Calculated properties

rutile zinc(II) fluoride
functional: DFT-PBEsol
lattice constant a: 4.711 Å
lattice constant c: 3.132 Å
density: 4.939 g/cm³
mean distance to the nearest neighbour: 2.023 Å
shortest distance from F to its first shell of neighbours: 2.023 Å
longest distance from F to its first shell of neighbours: 2.041 Å
lab value: a = 4.715, c = 3.131 Å, density 4.9 g/cm³ (tetragonal)

CaGaSiH (P3m1), -1.5% (0001) biaxial strain
functional: DFT-PBEsol
lattice constant a: 3.993 Å
lattice constant c: 4.664 Å
density: 3.582 g/cm³
shortest distance from Ca to its first shell of neighbours: 2.324 Å
longest distance from Ca to its first shell of neighbours: 2.324 Å
lab value: unstrained CaGaSiH (P3m1): a = 4.091, c = 4.763 Å (diffraction)

BeZn2S2Se (P3m1), +3% biaxial strain in the (0001) plane
functional: DFT-PBEsol
lattice constant a: 3.848 Å
lattice constant c: 9.056 Å
density: 4.043 g/cm³
mean distance to the nearest neighbour: 2.251 Å
shortest distance from Zn to its first shell of neighbours: 2.312 Å
longest distance from Zn to its first shell of neighbours: 2.428 Å

AlB2-type zirconium boride, at 2.5 GPa
functional: DFT-PBEsol
lattice constant a: 3.147 Å
lattice constant c: 3.495 Å
density: 6.252 g/cm³
mean distance to the nearest neighbour: 2.051 Å
shortest distance from B to its first shell of neighbours: 1.817 Å
longest distance from B to its first shell of neighbours: 1.817 Å
lab value: ZrB2 (P6/mmm) at ambient pressure: a = 3.17, c = 3.532 Å (polycrystal, X-ray diffraction); ZrB2 (hexagonal, hP3, P6/mmm) at ambient pressure: density 6.1 g/cm³

Al3P2As (Imm2)
functional: DFT-PBEsol
lattice constant a: 3.920 Å
lattice constant b: 11.75 Å
lattice constant c: 5.536 Å
density: 2.837 g/cm³
mean distance to the nearest neighbour: 2.382 Å

molybdenum monophosphide (P-6m2)
functional: DFT-PBEsol
lattice constant a: 3.208 Å
lattice constant c: 3.174 Å
density: 7.451 g/cm³
mean distance to the nearest neighbour: 2.439 Å
lab value: a = 3.23, c = 3.207 Å (WC type, hexagonal), density 7.34 g/cm³ (hexagonal, 298 K)

zinc blende mercury(II) sulfide
functional: DFT-PBEsol
lattice constant a: 5.889 Å
density: 7.566 g/cm³
mean distance to the nearest neighbour: 2.550 Å
mean distance from Hg to its 4 nearest neighbours: 2.550 Å
lab value: a = 5.852 Å (sphalerite, 298 K), density 7800 kg/m³ (metacinnabar)

B4 zinc monoxide, +2.4% (0001) biaxial strain
functional: DFT-PBEsol
lattice constant a: 3.309 Å
lattice constant c: 5.080 Å
density: 5.611 g/cm³
mean distance to the nearest neighbour: 1.987 Å
shortest distance from O to its first shell of neighbours: 1.987 Å
longest distance from O to its first shell of neighbours: 1.993 Å
lab value: unstrained ZnO (wurtzite, P63mc): a = 3.249, c = 5.207 Å (300 K); unstrained ZnO (zincite, P63mc): density 5.606 g/cm³

cubic boron nitride, at 8 GPa
functional: DFT-PBEsol
lattice constant a: 3.583 Å
density: 3.583 g/cm³
mean distance to the nearest neighbour: 1.552 Å
shortest distance from N to its first shell of neighbours: 1.552 Å
longest distance from N to its first shell of neighbours: 1.552 Å
change in volume: -1.980 %
lab value: BN (cubic (c-BN), F-43m) at ambient pressure: density 3.49 g/cm³; BN (zincblende, F-43m) at ambient pressure: a = 3.615 Å (298 K)

Al2AsSb (P-4m2), +0.75% (001) biaxial strain
functional: DFT-PBEsol
lattice constant a: 4.215 Å
lattice constant c: 5.873 Å
density: 3.988 g/cm³
mean distance to the nearest neighbour: 2.539 Å
shortest distance from As to its first shell of neighbours: 2.507 Å
longest distance from As to its first shell of neighbours: 2.507 Å

LaNi2P2 (I4/mmm)
functional: DFT-PBEsol
lattice constant a: 3.961 Å
lattice constant c: 9.503 Å
density: 7.089 g/cm³
mean distance to the nearest neighbour: 2.439 Å
lab value: a = 4.01, c = 9.604 Å (295 K, X-ray diffraction)

PtCu3 (Pmmm)
functional: DFT-PBEsol
lattice constant a: 2.682 Å
lattice constant b: 3.527 Å
lattice constant c: 5.228 Å
density: 12.95 g/cm³
mean distance to the nearest neighbour: 2.534 Å

platinous sulfide (P42/mmc), at 5 GPa
functional: DFT-PBEsol
lattice constant a: 3.411 Å
lattice constant c: 6.072 Å
density: 10.68 g/cm³
mean distance to the nearest neighbour: 2.283 Å
shortest distance from S to its first shell of neighbours: 2.283 Å
longest distance from S to its first shell of neighbours: 2.283 Å
lab value: PtS (P42/mmc) at ambient pressure: density 10.04 g/cm³ (298 K); PtS (cooperite, P42/mmc) at ambient pressure: a = 3.47, c = 6.1 Å

2H-LiNbS2, at 6 GPa
functional: DFT-PBEsol
lattice constant a: 3.276 Å
lattice constant c: 12.43 Å
density: 4.711 g/cm³
mean distance to the nearest neighbour: 2.445 Å
shortest distance from Nb to its first shell of neighbours: 2.455 Å
longest distance from Nb to its first shell of neighbours: 2.455 Å
lab value: LiNbS2 (P63/mmc) at ambient pressure: a = 3.331, c = 12.9 Å (diffraction)

delafossite copper indium oxide, at 6 GPa
functional: DFT-PBEsol
lattice constant a: 3.244 Å
lattice constant c: 17.26 Å
density: 6.664 g/cm³
mean distance to the nearest neighbour: 1.895 Å
shortest distance from Cu to its first shell of neighbours: 1.808 Å
longest distance from Cu to its first shell of neighbours: 1.808 Å
lab value: CuInO2 (delafossite, R-3m) at ambient pressure: a = 3.292, c = 17.388 Å

α-Zr (P63/mmc), -1.2% uniaxial strain along [11-20]
functional: DFT-PBEsol
lattice constant a: 3.184 Å
lattice constant c: 5.139 Å
density: 6.774 g/cm³
mean distance to the nearest neighbour: 3.137 Å
shortest distance from Zr to its first shell of neighbours: 3.137 Å
longest distance from Zr to its first shell of neighbours: 3.184 Å
lab value: unstrained Zr (hcp, P63/mmc): density 6506 kg/m³; unstrained Zr (α (hexagonal), P63/mmc): a = 3.231, c = 5.148 Å (293 K)

face-centered cubic elemental lithium
functional: DFT-PBEsol
lattice constant a: 4.320 Å
density: 0.572 g/cm³
mean distance to the nearest neighbour: 3.055 Å
mean distance from Li to its 12 nearest neighbours: 3.055 Å
lab value: a = 4.404 Å (fcc, 78 K, induced by deformation), density 0.5445 g/cm³ (ccp, 78 K)

cubic boron monoarsenide (F-43m), at 2.5 GPa
functional: DFT-PBEsol
lattice constant a: 4.753 Å
density: 5.302 g/cm³
mean distance to the nearest neighbour: 2.058 Å
shortest distance from As to its first shell of neighbours: 2.058 Å
longest distance from As to its first shell of neighbours: 2.058 Å
change in volume: -1.694 %
lab value: BAs (F-43m) at ambient pressure: density 5.22 g/cm³; BAs (cubic, F-43m) at ambient pressure: a = 4.777 Å (298 K)

half-Heusler ScNiSb (F-43m), at 10 GPa
functional: DFT-PBEsol
lattice constant a: 5.889 Å
density: 7.330 g/cm³
mean distance to the nearest neighbour: 2.550 Å
shortest distance from Ni to its first shell of neighbours: 2.550 Å
longest distance from Ni to its first shell of neighbours: 2.550 Å
change in volume: -7.116 %
lab value: ScNiSb (half-Heusler, MgAgAs type, F-43m) at ambient pressure: a = 6.076 Å (300 K, powder X-ray diffraction)

delta′-niobium(III) nitride, -1% (0001) biaxial strain
functional: DFT-PBEsol
lattice constant a: 2.929 Å
lattice constant c: 5.537 Å
density: 8.630 g/cm³
mean distance to the nearest neighbour: 2.186 Å
shortest distance from Nb to its first shell of neighbours: 2.186 Å
longest distance from Nb to its first shell of neighbours: 2.186 Å
lab value: unstrained NbN (fcc, Fm-3m): density 8.4 g/cm³ (298 K); unstrained NbN (δ', anti-NiAs type, P63/mmc): a = 2.968, c = 5.535 Å (nominal formula, NbNx)

zinc blende cadmium monosulfide
functional: DFT-PBEsol
lattice constant a: 5.834 Å
density: 4.832 g/cm³
mean distance to the nearest neighbour: 2.526 Å
mean distance from Cd to its 4 nearest neighbours: 2.526 Å
lab value: a = 5.82 Å (cubic, X-ray diffraction), density 4.82 g/cm³ (cubic)

SnGeSSe (R3m), -1.5% (0001) biaxial strain
functional: DFT-PBEsol
lattice constant a: 3.919 Å
lattice constant c: 20.27 Å
density: 5.586 g/cm³
mean distance to the nearest neighbour: 2.705 Å
shortest distance from Sn to its first shell of neighbours: 2.733 Å
longest distance from Sn to its first shell of neighbours: 3.079 Å

O3-NaRhO2, +2% (0001) biaxial strain
functional: DFT-PBEsol
lattice constant a: 3.189 Å
lattice constant c: 15.01 Å
density: 5.951 g/cm³
mean distance to the nearest neighbour: 2.158 Å
shortest distance from O to its first shell of neighbours: 2.077 Å
longest distance from O to its first shell of neighbours: 2.077 Å
lab value: unstrained NaRhO2 (R-3m): a = 3.097, c = 15.527 Å (diffraction)

CsCl-type ScRh
functional: DFT-PBEsol
lattice constant a: 3.187 Å
density: 7.583 g/cm³
mean distance to the nearest neighbour: 2.760 Å
mean distance from Rh to its 8 nearest neighbours: 2.760 Å
lab value: a = 3.206 Å (CsCl type)